Within PET-MAD-S 1.6 (machine-learned potential), ordered Ba0.25Sr0.75O (Pm-3m) (P = 6 GPa) is found to have a volume per atom of 17 Å³ per atom.
A15 PtCr3 (Pm-3n) (P = 1.5 GPa) was studied in hybrid DFT (HSE06), where its volume per atom equals 12 Å³ per atom. Experiment gives PtCr3 (Pm-3n) at ambient pressure a volume of 13.03 Å³/atom (diffraction).
Within SevenNet-0+D3(BJ) (machine-learned potential), ordered Mg0.2Cd0.4Zn0.4O (R3m) ((10-10)-plane biaxial strain: +2%, cell clamped out of plane) is found to have an E(ε) − E(0) of 8.726 meV atom⁻¹ and a ⟨σ_∥⟩ (tension positive) of 4.859 GPa.
Within hybrid DFT (HSE06), Al3GaTlAs5 (Imm2) is found to have a calculated minimum direct band gap of 1.307 eV.
ordered Sc0.75Al0.25N (Pm-3m) (P = 5 GPa) was studied in DFT-LDA, where its calculated bandgap energy equals 0.2 eV.
Within PET-OMAD-S (machine-learned potential), AlGa2PAs2 (I-4m2) (-0.8% isotropic strain within the (001) plane) is found to have a volume per atom of 22 Å³ per atom.
rhombohedral Ni3C (uniaxial strain ε = -1% along [11-20]) was studied in MACE-MPA-0 (machine-learned potential) (remark: without LO-TO splitting), where its highest optical phonon frequency at Γ equals 618 cm-1.
Cu2CdSiS4 (Pmn2_1) (at the lattice parameters of MnCu2SiS4) was studied in SevenNet-l3i5 (machine-learned potential), where its lowest zone-centre optic mode frequency (negative when imaginary) equals 44.57 cm-1.
GaTi4C2S (P-6m2) was studied in DFT (r2SCAN), where its unit cell dimension a equals 3.136 angstrom, its c-axis length equals 12.27 angstrom, its density ρ equals 5.042 g/cm3 and its average nearest-neighbor distance equals 2.261 angstrom.
Within hybrid DFT (HSE06), VRhSb (F-43m) is found to have a volume per atom of 19 Å³ per atom.
Within DFT (PBEsol), ZrTi2Pt3Si3 (P3m1) is found to have a direction-averaged hole mass m_h (harmonic mean) of 0.672 m_e, a G_Hill of 70.72 GPa, a VRH Young's modulus of 186.9 GPa, an elastic modulus C11 of 281.7 GPa and an elastic modulus C12 of 125.9 GPa.
Within hybrid DFT (HSE06), ZnIn4P4S (R3m) is found to have a calculated bandgap energy of 1.4 eV.